Simulation summary

Calculations on wurtzite GaAs (space group P63mc) (level: amset-hse06, length: 16, thickness: 5, oxide: 1, gates: 2, supply: 0.7, off: -8) with HSE06 hybrid DFT yield a Fröhlich scattering rate for electrons or holes, whichever is lower of 5.5 per ps.
Calculations on AlRh$_2$Cs$_2$As$_2$Te$_2$ (space group P$\bar{4}$m2) with r2SCAN meta-GGA yield a G-modulus of 23 GPa and an E of 58 GPa.
Calculations on cinnabar HgTe (space group P3121) with HSE06 hybrid DFT yield a computed energy gap of 1.0 eV. In experiments on HgTe (zincblende, F-43m), the band gap is 0.0 eV (298 K, zero-gap, direct).
With optB86b-vdW, we obtain for NbSi2P4 (space group R3m) a heat of formation of -0.3 eV per atom.
With r2SCAN meta-GGA, we obtain for NiTiMg$_2$K$_4$As$_4$ (space group I222) a heat of formation of -0.7 eV per atom.
Calculations on Bi$_{13}$O$_{20}$ (space group I23) with r2SCAN meta-GGA (remark: the magnetic order is undecided) yield a magnetic moment per atom of 0.0 μB per atom.
With r2SCAN+rVV10, we obtain for the (102) surface of NaLiCa4Sb2O2 (space group P4/mmm) a surface formation energy of 1.1 J/m².
Calculations on RhPO$_4$ (rhodium phosphate) (space group Cmcm) with r2SCAN meta-GGA yield a volume per atom of 11 Å^3/atom.
With r2SCAN+rVV10, we obtain for Sn$_3$HfS$_6$ (space group R3m) a magnetic moment per atom of 0.0 μB per atom.
Calculations on beta-silicon carbide with r2SCAN+rVV10 yield a G-modulus of 203 GPa and an E of 470 GPa. Measurements on it find a shear modulus of 192 GPa (zinc blende (3C, beta), quoted earlier experiment) and a Young's modulus of 450 GPa (polycrystal, CVD, average of commercial grades).
Calculations on γ-lithium metaborate with r2SCAN meta-GGA yield a maximum thickness-mode coupling k_t² for longitudinal bulk acoustic waves of 1.0 %, a highest longitudinal piezoelectric charge constant of 2.3 pC/N, an e$_{33}$,max of 0.52 C/m2, a maximum e$_{31}$,f of 1.22 C/m2, a highest longitudinal piezoelectric g constant of 32.9 mV m/N and a maximum piezoelectric energy-harvesting FOM (e$_{31}$,f)²/(ε_0ε_r) of 17.1 GPa.
With r2SCAN meta-GGA, we obtain for InAu$_3$O$_6$ (space group C2/m) a B$_0$ of 117 GPa.
Calculations on the (001) facet of Nb$_5$GeSb$_2$ (space group I4/mcm) with r2SCAN+rVV10 yield an electron work function of 3.9 eV.
With r2SCAN+rVV10, we obtain for CdAs (space group Pbca) a volumetric mass density of 6.61 g/cm³, a decomposition energy ΔE$_d$ (compound minus competing phases) of -1 meV per atom and a cohesive energy of 2.34 eV per atom. In the lab, CdAs (Pbca) shows a density of 6.63 g/cm³ (orthorhombic).
Calculations on AgCa$_2$O$_3$ (space group Aem2) with r2SCAN with independent particles and HSE06's gap yield a spread of the absorption onset energy E$_{onset}$ between polarisations of 0.08 eV, an ε$_∞$ (IPA) of 9.05, a photovoltaic efficiency limit for an absorber thickness of 30 nm of 22.1 % and an optical absorption coefficient α at 589 nm of 10.16 per μm.
With r2SCAN+rVV10, we obtain for BiHgSrNa (space group F$\bar{4}$3m) a heat of formation of -0.7 eV per atom.
Calculations on WTeSe (space group P$\bar{6}$m2) with HSE06+D3 yield a magnetic moment per atom of 0.0 μB per atom.
With PBEsol, for the best-conducting or the mean polarisation, we obtain for RhSm$_2$Ca$_5$ (space group C2/m) (wavelength: 633, thickness: 10) a lowest plasmon energy for the electric field along the most conductive direction or averaged over directions of 9.61 eV.
Calculations on Nd6WO12 (space group R-3) with r2SCAN meta-GGA yield a heat of formation of -3.4 eV per atom. In the lab, Nd6WO12 (phase not stated) shows a formation enthalpy of -6466 kJ/mol, or -3.5271 eV/atom.
With strained cells' stresses (r2SCAN+rVV10), we obtain for Sn$_2$Mg$_7$Sb$_2$ (space group Fd$\bar{3}$m) (temperature: 300, bands: hse06, carriers: electrons, doping: 19) a longitudinal elastic modulus (AMSET input) of 87 GPa.
Calculations on CaK$_6$Cl$_8$ (space group Fm$\bar{3}$m) with r2SCAN meta-GGA yield a heat of formation of -2.3 eV per atom.
Calculations on the (110) facet of Al$_2$AgLiS$_4$ (space group I$\bar{4}$) with r2SCAN+rVV10 yield a surface formation energy of 0.8 J/m².
With r2SCAN meta-GGA, we obtain for the (10-1) surface of TiWO4 (space group P21/m) an electron work function of 5.6 eV.
Calculations on TlCs$_2$P$_7$ (space group Cc) with r2SCAN+rVV10 yield a magnetic moment per atom of 0.0 μB per atom.